Within PBE, Mn3Co2O5 [R-3m] (-1.5% equibiaxial strain in (11-20)) is found to have a c lattice constant of 35.58 angstrom, a density ρ of 5.986 g/cm³, an avg. NN distance rNN of 2.117 angstrom, a minimum distance from Mn to its nearest neighbors of 2.095 angstrom, a longest Mn–X distance (X = first-shell neighbor) of 2.256 angstrom and an out-of-plane strain normal to (11-20) of 2.378 %.
ordered Sn0.2Si0.8C [R3m] (uniaxial strain ε = -0.8% along [1-100]) was studied in PBEsol, where its c lattice constant equals 39.20 angstrom, its density ρ equals 4.263 g/cm³, its avg. NN distance rNN equals 1.899 angstrom, its minimum distance from Sn to its nearest neighbors equals 2.049 angstrom, its longest Sn–X distance (X = first-shell neighbor) equals 2.191 angstrom and its mean lateral strain ε_lat equals 0.135 %.
Within r2SCAN, TiOsP [P-62m] (-3% equibiaxial strain in (10-10)) is found to have a c lattice constant of 3.597 angstrom, a density ρ of 11.13 g/cm³, an avg. NN distance rNN of 2.412 angstrom, a minimum distance from Os to its nearest neighbors of 2.331 angstrom, a longest Os–X distance (X = first-shell neighbor) of 2.938 angstrom and an out-of-plane strain normal to (10-10) of 2.528 %. Experimentally, unstrained TiOsP (P-62m) has a = 6.285, c = 3.625 Å (powder X-ray diffraction).
Within PBE, Na4CdTl3 [P-4m2] (-2% biaxial strain in the (100) plane) is found to have a c lattice constant of 7.517 angstrom, a density ρ of 6.391 g/cm³, an avg. NN distance rNN of 3.208 angstrom, a minimum distance from Cd to its nearest neighbors of 3.183 angstrom, a longest Cd–X distance (X = first-shell neighbor) of 3.277 angstrom and an out-of-plane strain normal to (100) of 1.117 %.
KAg2PS4 [I-42m] (+3% biaxial strain in the (100) plane) was studied in PBEsol, where its c lattice constant equals 8.526 angstrom, its density ρ equals 3.822 g/cm³, its avg. NN distance rNN equals 2.307 angstrom, its minimum distance from Ag to its nearest neighbors equals 2.501 angstrom, its longest Ag–X distance (X = first-shell neighbor) equals 2.621 angstrom and its out-of-plane strain normal to (100) equals -3.139 %. Measurements on unstrained KAg2PS4 (I-42m) find a = 6.598, c = 8.155 Å (single crystal, 293 K, single-crystal X-ray diffraction).
Within r2SCAN, AuGaNI [R3m] (remark: doubtful: two programs disagree under PBEsol) is found to have a c lattice constant of 30.55 angstrom.
Within PBE, CdIn2SiO6 [P4/mmm] (pressurized to 16 GPa) is found to have a c lattice constant of 7.629 angstrom, a density ρ of 6.959 g/cm³, an avg. NN distance rNN of 1.979 angstrom and a relative change in volume ΔV/V0 of -9.193 %.
Within PBEsol, MnCr2O4 (manganese chromite) [I41md] (+1.5% equibiaxial strain in (100)) is found to have a c lattice constant of 8.311 angstrom, a density ρ of 5.043 g/cm³, an avg. NN distance rNN of 1.989 angstrom, a minimum distance from Cr to its nearest neighbors of 1.981 angstrom, a longest Cr–X distance (X = first-shell neighbor) of 2.007 angstrom and an out-of-plane strain normal to (100) of -1.507 %. In experiments on unstrained MnCr2O4 (phase not stated), the density is 4.97 g/cm³ (293 K, cubic).
ordered PtIn1.5Ga0.5 [P-4m2] (uniaxial strain ε = +2% along [100]) was studied in PBE, where its c lattice constant equals 6.335 angstrom, its density ρ equals 10.34 g/cm³, its avg. NN distance rNN equals 2.731 angstrom, its minimum distance from Pt to its nearest neighbors equals 2.693 angstrom, its longest Pt–X distance (X = first-shell neighbor) equals 2.820 angstrom and its mean lateral strain ε_lat equals -0.816 %.
Within PBE, Y4Pd4AlBi [P4/m] (uniaxial strain ε = -3% along [100]) is found to have a c lattice constant of 3.942 angstrom, a density ρ of 7.604 g/cm³, an avg. NN distance rNN of 2.825 angstrom, a minimum distance from Y to its nearest neighbors of 2.861 angstrom, a longest Y–X distance (X = first-shell neighbor) of 3.459 angstrom and a mean lateral strain ε_lat of 1.093 %.
Within PBEsol, MnCo6Pt [P4/mmm] (-0.75% equibiaxial strain in (100)) is found to have a c lattice constant of 7.005 angstrom, a density ρ of 11.47 g/cm³, an avg. NN distance rNN of 2.442 angstrom, a minimum distance from Co to its nearest neighbors of 2.421 angstrom, a longest Co–X distance (X = first-shell neighbor) of 2.554 angstrom and an out-of-plane strain normal to (100) of 0.495 %.
SiH [P-3m1] (-3% biaxial strain in the (0001) plane) was studied in r2SCAN+D3(BJ) (remark: doubtful), where its c lattice constant equals 5.085 angstrom. As measured, unstrained SiH (P-3m1) has a = 3.83, c = 5.4 Å (diffraction).